First-principles data

At the PBE+D3(BJ) level, GaAl2Sb3 (P3m1) shows a shear modulus (Hill average) of 30.77 GPa, a Young's modulus (Hill average) of 77.20 GPa, an elastic constant C11 of 98.82 GPa, an elastic constant C12 of 32.82 GPa and an elastic constant C13 of 25.73 GPa. According to MACE-MPA-0 (machine-learned potential), ScGaAs2O8 (P-4) has a shear modulus (Hill average) of 12.16 GPa, a Young's modulus (Hill average) of 30.41 GPa, an elastic constant C11 of 42.21 GPa, an elastic constant C12 of -3.02 GPa, an elastic constant C13 of 17.39 GPa and an elastic constant C33 of 42.77 GPa. According to SevenNet-l3i5 (machine-learned potential), Ni6GaSn (P-6m2) has a shear modulus (Hill average) of 53.42 GPa, a Young's modulus (Hill average) of 145.3 GPa, an elastic constant C11 of 247.5 GPa, an elastic constant C12 of 143.9 GPa, an elastic constant C13 of 123.8 GPa and an elastic constant C33 of 276.5 GPa. At the PET-OMat-S (machine-learned potential) level, Li5ScN2Te (P4/mmm) shows a shear modulus (Hill average) of 30.01 GPa, a Young's modulus (Hill average) of 75.08 GPa, an elastic constant C11 of 83.31 GPa, an elastic constant C12 of 35.30 GPa, an elastic constant C13 of 17.14 GPa and an elastic constant C33 of 153.4 GPa. At the DFT (PBE) level, the potassium silver tantalum sulfide KAg2TaS4 (I-42m) shows a shear modulus (Hill average) of 6.90 GPa, a Young's modulus (Hill average) of 19.32 GPa, an elastic constant C11 of 53.37 GPa, an elastic constant C12 of 40.42 GPa and an elastic constant C13 of 30.30 GPa. According to GFN1-xTB (tight binding), ordered Ga0.75Al0.25As0.75Sb0.25 (Pmm2) has a shear modulus (Hill average) of 18.49 GPa and a Young's modulus (Hill average) of 50.26 GPa. According to DFT (PBEsol), wurtzite ZnS (P63mc) has a shear modulus (Hill average) of 34.02 GPa, a Young's modulus (Hill average) of 89.22 GPa, an elastic constant C11 of 126.6 GPa, an elastic constant C12 of 60.00 GPa and an elastic constant C13 of 46.60 GPa. In experiments on it, the shear modulus is 33.3 GPa (single crystal), the Young's modulus is 87.3 GPa (single crystal), the C11 is 122 GPa (single crystal, ultrasonic), the C12 is 60 GPa (wurtzite (2H), single crystal, 298 K) and the C13 is 50.9 GPa. According to MACE-MPA-0 (machine-learned potential), Ba2ZrNbO6 (Fm-3m) has a shear modulus (Hill average) of 75.53 GPa, a Young's modulus (Hill average) of 194.0 GPa, an energy relative to the P4/mmm structure of -0.87 meV/atom, a Poisson's ratio (Hill average) of 0.284, a longitudinal speed of sound in a polycrystal of 6.361 km/s and a transverse speed of sound in a polycrystal of 3.491 km/s.